Q: What does PBEsol give for CoGeIrSi (Pmn21)?
A: The mass density is 10.88 g/cm3, the nearest-neighbor distance averaged over all atoms is 2.342 Å, the unit cell dimension a is 3.140 Å, the unit cell dimension b is 5.480 Å, the cell parameter along the c axis is 6.239 Å and the mean Ir-site bond distance (CN = 10) is 2.618 Å.

Q: What does PBE0@PBE give for Mo3S4Se4W (P3m1)?
A: The calculated minimum vertical band gap is 2.106 eV.

Task: estimate the PBE result for CoCuGeSi (Pm) (-1.6% uniaxial strain along [010]).
Answer: calculated Eg 0.00 eV

Q: What does PET-OMat-S (machine-learned potential) give for CoCu2 (P-3m1)?
A: The bulk modulus B0 is 157 GPa.

Q: What does PBE+D3(BJ) give for NbS3TeW (P3m1)?
A: The unit cell dimension a is 3.230 Å, the cell parameter along the c axis is 12.77 Å, the mass density is 7.202 g/cm3, the nearest-neighbor distance averaged over all atoms is 2.501 Å, the distance from tungsten to the closest atom in its first coordination shell is 2.424 Å and the longest W–neighbour distance in the first coordination sphere is 2.424 Å.

Q: What does GFN1-xTB (tight binding) give for Mo3NbS7Se (Pm) (+1.5% biaxial strain parallel to (001)) (remark: doubtful: it relaxed to a cell whose proportions differ from the given one's by over 8%)?
A: The volume is 18.0 Å3/atom.

Task: estimate the LDA result for N3Nb2Ta (P-6m2) (under an applied pressure of 4 GPa).
Answer: volume 10.4 Å3/atom

Task: estimate the PBEsol result for Cl2IK3 (P-6m2) (under an applied pressure of 4 GPa).
Answer: calculated Eg 3.46 eV

Task: estimate the optB86b-vdW result for SiTa (P63/mmc).
Answer: calculated Eg 0.00 eV

Task: estimate the PBE result for Ge2O8SiSn (Pmmm) (-2% [010] uniaxial strain).
Answer: conduction-band effective mass 0.23 mₑ

Q: What does r2SCAN give for As2In3P (Pmm2)?
A: The longest P–neighbour distance in the first coordination sphere is 2.580 Å.

Q: What does r2SCAN+D3(BJ) give for gallium phosphide?
A: The volume is 20.3 Å3/atom.
Measurements on it find a volume of 20.24 Å³/atom (diffraction).